1. AuMgBa₄ (space group P2₁/m, #11): DFT (r2SCAN) volume 46 Å³/atom
2. Mn₂Cr₆V (space group C2/m, #12): DFT (r2SCAN) volume 13 Å³/atom
3. La3AlSi2 (space group Pnma): DFT (r2SCAN) volume 27 Å³/atom
4. PuCdRbS₃ (space group P2₁/m, #11): r2SCAN+rVV10 volume 29 Å³/atom
5. GaZnMn₂ (space group P4/mmm, #123): DFT (r2SCAN) volume 14 Å³/atom
6. C₆H₁₄MgN₈O₁₄ (space group P1̄, #2): r2SCAN+rVV10 volume 9 Å³/atom [measured: volume = 9.83 Å³/atom (150 K, diffraction)]
7. Ga₃In₄Sr (space group P4/mmm, #123): DFT (r2SCAN) volume 25 Å³/atom
8. InAuIrMg (space group P4mm, #99): DFT (r2SCAN) volume 17 Å³/atom
9. SrPdRhO6 (space group P312): DFT (r2SCAN) volume 14 Å³/atom
10. Pu₂Li₃Br₈ (space group P1̄, #2): r2SCAN+rVV10 volume 28 Å³/atom
11. Sn₅TeSe₄ (space group I4, #79): r2SCAN+rVV10 volume 28 Å³/atom
12. Cr₃V₃Si₂ (space group Pmm2, #25): DFT (r2SCAN) volume 12 Å³/atom
13. LiBiW2O8 (space group P2/c): DFT (r2SCAN) volume 13 Å³/atom
14. AlMnNi₂ (space group P4/mmm, #123): DFT (r2SCAN) volume 12 Å³/atom
15. PtSr₂P₃ (space group Fmmm, #69): DFT (r2SCAN) volume 22 Å³/atom
16. YCaNaH₆ (space group P6̄, #174): DFT (r2SCAN) volume 11 Å³/atom
17. In₅NaS₈ (space group F4̄3m, #216): DFT (r2SCAN) volume 24 Å³/atom
18. Tl₈I₄Br₃F (space group C2/m, #12): r2SCAN+rVV10 volume 37 Å³/atom
19. Al₄Rh₅Mn (space group P4/mmm, #123): DFT (r2SCAN) volume 13 Å³/atom
20. RhCoBa₂O₆ (space group I4/mmm, #139): r2SCAN+U volume 13 Å³/atom
21. HfUCa₂N₄ (space group P2/m, #10): DFT (r2SCAN) volume 14 Å³/atom
22. SnAu₄Ag₂ (space group Cmmm, #65): DFT (r2SCAN) volume 20 Å³/atom
23. SrMg3Rh2 (space group P6/mmm): DFT (r2SCAN) volume 21 Å³/atom
24. Ta₂ScC₃ (space group Immm, #71): DFT (r2SCAN) volume 11 Å³/atom
25. AmTl₂P₂S₇ (space group C2/m, #12): r2SCAN+rVV10 volume 25 Å³/atom
26. IrCu₆O₈Br (space group Fm3̄m, #225): DFT (r2SCAN) volume 12 Å³/atom
27. Nd₂La₂O₄Se₃ (space group Amm2, #38): DFT (r2SCAN) volume 21 Å³/atom
28. LaY2Pt2AgIn3 (space group Amm2): DFT (r2SCAN) volume 23 Å³/atom
29. PdLa₂Ge₃ (space group Imm2, #44): DFT (r2SCAN) volume 23 Å³/atom
30. FeHf (space group Pm3̄m, #221): DFT (r2SCAN) volume 15 Å³/atom
31. IrSr₃KO₆ (space group R3̄c, #167): DFT (r2SCAN) volume 15 Å³/atom
32. FeV₄Ti (space group C2/m, #12): DFT (r2SCAN) volume 14 Å³/atom